| Compound | Space group | Case | Method | Remark | Result | experiment |
|---|---|---|---|---|---|---|
| zinc mercury telluride (ZnHgTe₂) | #160 | +2% (0001) biaxial strain | Stillinger-Weber (force field) | - | energy relative to the unstrained structure 6.459 meV/atom; average in-plane stress (σxx + σyy)/2 (tensile > 0) 1.658 GPa | - |
| TiN | P63/mmc | - | SevenNet-l3i5 (machine-learned potential) | - | volume 9.7 Å³/atom | TiN (Fm-3m): volume = 9.49 Å³/atom (diffraction) |
| Cr2WVN4 | P3m1 | - | PW91 | doubtful: it includes the strain energy of another functional's geometry | formation energy from the elements -0.83 eV atom⁻¹ | - |
| Ca3Ag3AsP2 | P3 | - | r²SCAN | - | volume 20.4 Å³/atom | - |
| indium gallium sulfide (In₃GaS₄) | #65 | using the In₃GaSe₄ cell parameters | r²SCAN | - | calculated band-gap energy 0.00 eV | - |
| strontium bismuth copper selenide (SrBiCuSe₃) | #63 | - | GGA-PBE | - | volume 25.8 Å³/atom | - |
| lead zirconium niobium oxide (Pb₂ZrNbO₆) | #160 | - | MACE-MPA-0 (machine-learned potential) | - | minimum optical phonon frequency ω_min at the Γ point (imaginary modes negative) 41.73 1/cm | - |
| barium strontium titanium oxide (BaSrTi₂O₆) | #99 | -1% (110) biaxial strain | LDA | - | calculated direct gap Eg,dir 1.999 eV | BaSrTi2O6 (alloy, Pm-3m): smallest direct gap = 3.96 eV (film, optical transmittance) |
| indium gallium aluminum phosphide (InGaAlP₃) | #156 | - | GGA-PBEsol | without LO-TO splitting | highest Γ-point phonon frequency 435 1/cm | - |
| tin lead germanide (Sn₄PbGe₃) | #156 | - | rSCAN | - | DOS within ~0.2 eV of EF 0.127 states/eV per atom | - |
| Ti | P6/mmm | +2% biaxial strain in the (10-10) plane | GGA-PBE | without LO-TO splitting | highest Γ-point phonon frequency 209 1/cm | - |
| ScZrRu₃Ni₃ intermetallic | #115 | uniaxial strain ε = +1.6% along [110] | GGA-PBEsol | - | unit-cell parameter a 3.874 angstrom; lattice parameter c 7.323 angstrom; D_calc 9.302 g/cm3; average distance from each atom to its closest neighbor 2.646 angstrom; minimum first-shell coordination distance d_min of Zr 2.688 angstrom; longest Zr bond length in the first coordination shell 2.760 angstrom | - |
| Ge₂Ga₂Te₅ | #164 | under 1 GPa | rVV10 | - | unit-cell parameter a 4.173 angstrom; lattice parameter c 16.60 angstrom; D_calc 6.120 g/cm3; average distance from each atom to its closest neighbor 2.872 angstrom; minimum first-shell coordination distance d_min of Ge 2.932 angstrom; longest Ge bond length in the first coordination shell 3.016 angstrom | - |
| mercury zinc selenide (HgZnSe₂) | #156 | - | Stillinger-Weber (force field) | - | elastic tensor component C44 18.30 GPa; Poisson's ratio from the Hill-averaged bulk and shear moduli 0.328; polycrystalline longitudinal sound velocity 3.595 km s⁻¹; transverse elastic wave velocity in the polycrystal 1.819 km s⁻¹; Debye temperature (elastic) 206.8 K | - |
| thortveitite-type Mg₂As₂O₇ | #12 | uniaxial strain ε = -2% along [100] | HSE06@PBE | - | calculated band-gap energy 4.94 eV | - |
| HgCdSeTe | #160 | uniaxial strain ε = +0.5% along [0001] | PET-OMAD-S (machine-learned potential) | - | energy relative to the unstrained structure 0.142 meV/atom; uniaxial stress (+ tensile, − compressive) 0.278 GPa | - |
| Hf3Si3N8 | P-6 | - | GGA-PBEsol | without LO-TO splitting | highest Γ-point phonon frequency 959 1/cm | - |
| gallium aluminum nitride (GaAl₂N₃) | #156 | +0.5% (0001) biaxial strain | PET-OMAD-S (machine-learned potential) | - | volume 10.9 Å³/atom | - |
| Zn2SSe | P3m1 | - | GGA-PBEsol | - | calculated band-gap energy 1.37 eV | - |
| AgCuSn intermetallic | #107 | under 8 GPa | GGA-PBEsol | - | calculated band-gap energy 0.00 eV | - |
| KLaO2 | R-3m | +1.2% biaxial strain in the (10-10) plane | LDA | - | harmonic average of the effective mass of holes over crystal directions 1.534 mₑ; energy relative to the unstrained structure 2.095 meV/atom; average in-plane stress (σxx + σyy)/2 (tensile > 0) 1.705 GPa | - |
| Sn5MgO6 | P4mm | - | PBE+D3(BJ) | - | calculated direct gap Eg,dir 1.549 eV | - |
| lead gallium phosphide (PbGa₅P₄) | #160 | - | GGA-PBE | - | calculated band-gap energy 0.00 eV | - |
| W₇Mo intermetallic | #12 | - | EAM (force field) | - | volume 15.9 Å³/atom | - |